Computed values

Compound  Symmetry  Case  Theory  Volume [Å³ per atom]  expt.
GaIn3N4  P-43m, No. 215  +1.2% isotropic strain within the (110) plane  DFT-PBEsol  14.6  -
VTlBaO4  Pnma, No. 62  -  PBE+U  18.2  volume = 17.25 Å³/atom (diffraction)
Sn5MgO6  Cm, No. 8  pressure: 5 GPa  r2SCAN+D3(BJ)  15.3  -
SnSiGe2  P31m, No. 157  -1.5% isotropic strain within the (0001) plane  PET-OMat-S (machine-learned potential)  25.3  -
PbLa2SiO6  I4/m, No. 87  -  MACE-MPA-0 (machine-learned potential)  13.7  -
laffittite (HgAgAsS3)  -  -  DFT-PBEsol  21.4  volume = 21.86 Å³/atom (diffraction)
Zn2CaP2  P-3m1, No. 164  -  PET-MAD-S 1.6+D3(BJ) (machine-learned potential)  18.6  volume = 19.31 Å³/atom (diffraction)
TiMoHfN3  Imm2, No. 44  -  DFT-PBEsol  10.2  -
Ga3Al2N5  I-4m2  +1% uniaxial strain along [100]  PET-MAD-S 1.6 (machine-learned potential)  11.1  -
Bi2MnCa  I-4m2, No. 119  ε_[100] = +4.5%, uniaxial  PET-OMat-S (machine-learned potential)  28.3  unstrained Bi2MnCa (P4/nmm): volume = 28.05 Å³/atom (diffraction)
BiLuLi2S4  C2/m, No. 12  -  SevenNet-l3i5+D3(BJ) (machine-learned potential)  19.6  -
B2 ZnAg  -  -  optB86b-vdW  15.6  volume = 15.72 Å³/atom (diffraction)
Al3SbAs2  P3m1, No. 156  -1.5% isotropic strain within the (0001) plane  PBEsol+D3  24.0  -
W3GeSi5  Cm, No. 8  -  AM05  13.5  -
Li2O (lithium oxide)  Pn-3m, No. 224  pressure: 2 GPa  PBE+D3(BJ)  11.2  Li2O (Fm-3m) at ambient pressure: volume = 8.18 Å³/atom (diffraction)
ZnHg3SeTe3  P4/mmm  -  DFT-PBEsol  25.2  -